DFT results

crystal & symmetry & system & functional & remark & result & experimental value \\
\hline
Mg3ZnC4N8 & R-3m & - & PBEsol & - & average electron effective mass 0.64 mₑ & - \\
YRh$_{2}$Sn & I4/mmm & aluminum atom occupying a tin lattice site (AlSn), 1 out of 8 & HSE06 & - & D(E) averaged from about 0.4 eV below to about 0.4 eV above E$_{F}$ 0.267 states/eV per atom & - \\
RuBiO$_{4}$ & Cmcm & - & r²SCAN & - & volume 13 Å^3/atom & - \\
Lu$_{2}$Si$_{2}$O$_{7}$ & P4$_{1}$2$_{1}$2 & - & HSE06 & - & lattice parameter a 6.571 angstrom; c lattice constant 11.98 angstrom & a = 6.562, c = 11.954 Å (293 K, diffraction) \\
Ca$_{2}$AsH & Cmcm & neutral calcium vacancy (VCa) (8-fold site), 32-atom cell, μ$_{i}$ = μ$_{i}$(pure element) & PBEsol+D3(BJ) & doubtful: it includes the strain energy of another functional's geometry & E$_{f}$ 4.6 eV & - \\
Cs$_{2}$NbSeCl$_{5}$ & I4mm & - & PET-OMAD-S+D3(BJ) (machine-learned potential) & - & volume 28 Å^3/atom & - \\
La6IrTe2 & P31m & - & rev-vdW-DF2 & - & D(E) averaged from about 0.4 eV below to about 0.4 eV above E$_{F}$ 0.983 states/eV per atom & - \\
Co$_{2}$Cu$_{5}$ & R-3m & - & r²SCAN & - & magnetic moment per atom 0.5 μB per atom & - \\